formula  symmetry  case  functional  result  lab value
AsCuGeS  R3m, No. 160  -  r2SCAN  λ (r2SCAN, 0.1 holes/atom) 0.16; ω_log (r2SCAN, 0.1 holes/atom) 14.8 meV; Tc (anisotropic, r2SCAN, 0.1 holes/atom) 0.0 K; SC transition temperature (r2SCAN, hole-doped, 0.1 h⁺/atom) 0.0 K  -
GeRb2Se3  C2/m, No. 12  -  r2SCAN+rVV10  average volume per atom 33.5 Å^3/atom  volume 33.99 Å³/atom (diffraction)
MnNi6As  Fm-3m  -  r2SCAN+rVV10  calculated density 9.02 g/cm^3; energy relative to competing phases 50 meV per atom; cohesive energy 4.65 eV/atom; D(EF) 0.55 per eV per atom  -
perovskite GaO3Sm  -  -  r2SCAN+rVV10  heat of formation -3.03 eV/atom  -
CdMgP4Si2  I-4, No. 82  -  r2SCANh  electronic contribution to the dielectric constant 8.19; wavenumber of the lowest optical phonon at the Γ point 94 1/cm; maximum zone-center phonon frequency with LO-TO splitting 521 1/cm  -
potassium tetraselenotungstate  Pnma, No. 62  -  r2SCAN+rVV10  net magnetization 0.00 Bohr magnetons per atom  -
lanarkite-type O5Pb2Se  -  -  r2SCAN  calculated density 7.17 g/cm^3; energy relative to competing phases -15 meV per atom; cohesive energy 3.91 eV/atom  -
IrLa2O6  P21/c, No. 14  -  r2SCAN  calculated density 7.13 g/cm^3; energy relative to competing phases -38 meV per atom; cohesive energy 6.02 eV/atom  -
famatinite Cu3SbS4  I-42m  -  r2SCAN, with independent particles  extinction coefficient κ of the film at a wavelength of 365 nm 1.38; real part of the film's complex refractive index at 365 nm 2.77  -
Cd2Hg2Te5Zn  I-4m2, No. 119  -  r2SCAN  λ (r2SCAN, 0.1 holes/atom) 0.25; ω_log (r2SCAN, 0.1 holes/atom) 5.5 meV; Tc (anisotropic, r2SCAN, 0.1 holes/atom) 0.0 K; SC transition temperature (r2SCAN, hole-doped, 0.1 h⁺/atom) 0.0 K  -
La2Si2Tm  P4/mbm, No. 127  -  r2SCAN  ρ(300 K) for 8 nm × 8 nm wire (r2SCAN, SOC-corrected where applicable) 160.6 micro-ohm cm; Drude relaxation time at 300 K (r2SCAN, with any spin-orbit correction) 7.1 fs; phonon-limited resistivity at 77 K from the Ziman formula (r2SCAN, including any spin-orbit correction) 22.54 micro-ohm cm; plasma frequency (r2SCAN, with any SOC correction) 2.32 eV; phonon-limited temperature coefficient of resistivity α (300 K) 0.361 % per K; ρ_max/ρ_min over directions (r2SCAN, SOC-corrected where applicable) 1.02  -
stannite-type copper cadmium tin sulphide  -  -  HSE06  heat of formation -0.54 eV/atom  -
Al3CZr5 (11-22)  P63/mcm, No. 193  -  r2SCAN  work function φ 3.62 eV  -
BiO2Sc2  I4/mmm, No. 139  -  Meep, on r2SCAN  extinction ratio of the wire grid at 193 nm 13.4 dB; transmittance of the wire-grid polariser at a wavelength of 193 nm 27 %  -
wolframite-type gallium orthotantalate  -  -  HSE06  calculated smallest direct band-gap energy Eg,dir 5.38 eV; bandgap calculated with spin–orbit coupling (SOC) 5.17 eV  band gap 4.61 eV (powder, diffuse reflectance)
Ac5GeTe4  I4/m, No. 87  -  r2SCAN+rVV10  calculated density 7.75 g/cm^3; energy relative to competing phases 8 meV per atom; cohesive energy 5.00 eV/atom; D(EF) 0.48 per eV per atom  -
KGe2N3  Cmc21  -  r2SCAN  elastic shear modulus 88 GPa; Young's modulus E 223 GPa  -
Ba2P4SrZn2  C2/m, No. 12  -  r2SCAN  net magnetization 0.00 Bohr magnetons per atom  -
Cu2HgSiS4  Pmn21  -  HSE06  calculated bandgap energy 1.69 eV  -
Sc3Cu4Ge4  Immm  -  r2SCAN  net magnetization 0.00 Bohr magnetons per atom  -
B4Os5Sc2  Pbam, No. 55  gap: HSE06, wavelength: 365, period: 100, width: 30, height: 200  Meep, on r2SCAN  extinction ratio of the wire grid at 365 nm 65.7 dB; transmittance of the wire-grid polariser at a wavelength of 365 nm 48 %  -
Cu2KSe4Ta  Ama2, No. 40  -  r2SCAN+rVV10  heat of formation -0.83 eV/atom  -
Pr2O2S  P-3m1  -  r2SCAN  elastic shear modulus 58 GPa; Young's modulus E 147 GPa  -
PtSi3Sr2  P6/mmm, No. 191  -  r2SCAN  heat of formation -0.82 eV/atom  -